Computed values

Compound, Symmetry, Case, Functional, Remark, Result, expt.
rhombohedral CdZn3Se4 (cadmium zinc selenide), No. 160, +2.4% (11-20) biaxial strain, r²SCAN, -, volume 25 Å^3/atom, -
tetragonal Ru-Sn compound RuSn2, No. 140, -, r²SCAN, -, formation energy -0.1 eV atom⁻¹, -
tetragonal La-Ti-Pt-Zn compound LaTiPt2Zn, No. 119, -, HSE06, -, theoretical band gap Eg 0.0 eV, -
rhombohedral SnPb3Se3Te, No. 160, -, PBEsol, doubtful, εs 23, -
Ru3Co2Al5, P2/m, -, MACE-MPA-0 (machine-learned potential), -, K0 186 GPa, -
Sr2LuAgF8, I4/mmm, -, r²SCAN, -, εs 8, -
LaAlSb2S6, R3m, -, r2SCAN+D3(BJ), -, lowest q = 0 optical phonon frequency ν_opt (minus sign if imaginary) -46.02 1/cm, -
alpha-TiPd, -, applied [001]–[100] shear of +1.12%, HSE06, -, electronic DOS in a window of about ±0.2 eV centered on the Fermi energy 0.780 states/eV per atom; Fermi velocity averaged over the Fermi surface 3.862 10⁵ m/s; total energy per atom referenced to zero strain 0.190 meV/atom; τ 0.377 GPa, -
Au4Si, I-42m, -4.5% uniaxial strain along [110], r²SCAN, -, unit-cell edge length a 5.659 angstrom; unit cell dimension c 5.592 angstrom; ρ 15.17 g/cm^3; avg. NN distance rNN 2.489 angstrom; shortest Si–neighbor distance in the first coordination shell 2.478 angstrom; distance from silicon to the furthest atom in its first coordination sphere 2.600 angstrom, -
trigonal InAl3Sb2P2, No. 156, "under uniaxial strain of +1.5% in the [1-100] direction, other dimensions fixed", HSE06, without LO-TO splitting, ω_max(Γ) 436 1/cm, -
Pb2ScNbO6, P4/mmm, on the lattice of Pb2AlNbO6, optB88-vdW, -, theoretical band gap Eg 1.1 eV, "unstrained Pb2ScNbO6 (alloy, Pm-3m): band gap = 3.2 eV (optical absorption edge)"
tetragonal CdAl2S4 (cadmium aluminum sulfide), No. 111, in the unit cell of MgAl2S4, HSE06, -, theoretical band gap Eg 3.7 eV, "unstrained CdAl2S4 (tetragonal, I-4): band gap = 4.2 eV (approximate)"
tetragonal NaBeP (sodium beryllium phosphide), No. 129, -, PBEsol, -, theoretical band gap Eg 1.5 eV, -
LaRhAl4Si2, P4/mmm, -, HSE06, doubtful: it includes the strain energy of another functional's geometry, formation energy -0.7 eV atom⁻¹, -
rhombohedral Ta-Co-Cu compound Ta2Co3Cu, No. 166, applied [0001]–[1-100] shear of +6.75%, HSE06, -, electronic DOS in a window of about ±0.2 eV centered on the Fermi energy 0.404 states/eV per atom; total energy per atom referenced to zero strain 20.90 meV/atom; τ 7.853 GPa, -
tetragonal RbMgAgTe2 (rubidium magnesium silver telluride), No. 119, uniaxial strain ∥ [001]: +1%, PET-OMat-S (machine-learned potential), -, "total energy per atom referenced to zero strain 0.256 meV/atom; σ (uniaxial, tension positive) 0.247 GPa", -
h-BN, P63/mmc, +1% uniaxial strain along [11-20], r2SCAN+rVV10, -, unit cell dimension c 6.461 angstrom; ρ 2.334 g/cm^3; avg. NN distance rNN 1.445 angstrom; shortest N–neighbor distance in the first coordination shell 1.445 angstrom; distance from nitrogen to the furthest atom in its first coordination sphere 1.453 angstrom; mean transverse strain ε_trans -0.106 %, "unstrained BN (h-BN, P63/mmc): density = 2.28 g/cm³ (298 K); unstrained BN (hexagonal (h-BN), P63/mmc): a = 2.504, c = 6.666 Å"
CsCaAs, P4/nmm, -, SevenNet-l3i5 (machine-learned potential), -, K0 10 GPa, -
tetragonal Sc-Zr-Al compound ScZr2Al, No. 119, -, PBEsol, without LO-TO splitting, ω_max(Γ) 261 1/cm, -
wurtzite GaAs, No. 186, +3% (11-20) biaxial strain, Tersoff (force field), -, total energy per atom referenced to zero strain 17.48 meV/atom; direction-averaged in-plane stress σip (positive for tension) 4.029 GPa, -
tetragonal BaLi2Se2 (barium lithium selenide), No. 139, -, PBEsol, -, "lowest q = 0 optical phonon frequency ν_opt (minus sign if imaginary) 69.19 1/cm; mean high-frequency relative permittivity 5.910; average lattice thermal conductivity at 300 K 2.793 W/(m·K); basal-plane (⊥ c) lattice thermal conductivity at T = 300 K 3.062 W/(m·K); κL,c(300 K) 2.256 W/(m·K); isotropic average of the lattice thermal conductivity tensor at 300 K in the absence of isotopic disorder 2.959 W/(m·K)", -
Co8Al3C, P422, on the lattice of W8Al3C, LDA, -, magnetic moment per atom 0.9 Bohr magnetons per atom, -
Ag2CdSiS3Se, Cm, -, PBEsol, -, conduction-band effective mass 0.15 m_e, -
Mg4Mn4Si3Ge, I4mm, "+1.5% uniaxial strain along [110], other dimensions held", r2SCAN+rVV10, "not the ground state; doubtful: the cells may be in different spin or electronic states, so their differences needn't come from the stated change", magnetic moment per atom 0.9 Bohr magnetons per atom, -
cubic Zr-Ni compound ZrNi2, No. 227, -, r²SCAN, -, volume 14 Å^3/atom, volume = 13.84 Å³/atom (diffraction)
monoclinic La-In-Sn compound La2In3Sn, No. 8, -, BEEF-vdW, -, formation energy -0.5 eV atom⁻¹, -
tetragonal NbNi2Si2 (niobium nickel silicide), No. 139, -, r²SCAN, -, lowest q = 0 optical phonon frequency ν_opt (minus sign if imaginary) 158.0 1/cm, -
orthorhombic Ru-Al-Sn compound Ru4Al3Sn, No. 47, -, LAK, -, theoretical band gap Eg 0.0 eV, -
MgLa2Y, P4mm, +0.8% biaxial strain in the (001) plane, r²SCAN, -, lowest q = 0 optical phonon frequency ν_opt (minus sign if imaginary) 61.68 1/cm, -
monoclinic NaLi3B2F10, No. 12, +1% (001) biaxial strain, HISS, -, theoretical band gap Eg 10.8 eV, -
orthorhombic Mo-Pt compound MoPt, No. 51, "under uniaxial strain of +1% in the [001] direction, other dimensions fixed", HSE06, -, "electronic DOS in a window of about ±0.2 eV centered on the Fermi energy 0.395 states/eV per atom; Fermi velocity averaged over the Fermi surface 5.891 10⁵ m/s; total energy per atom referenced to zero strain 2.412 meV/atom; σ (uniaxial, tension positive) 5.146 GPa", -
HfZrGe2O8, I-4m2, -0.8% biaxial strain in the (100) plane, optB88-vdW, -, theoretical direct band gap 4.480 eV, -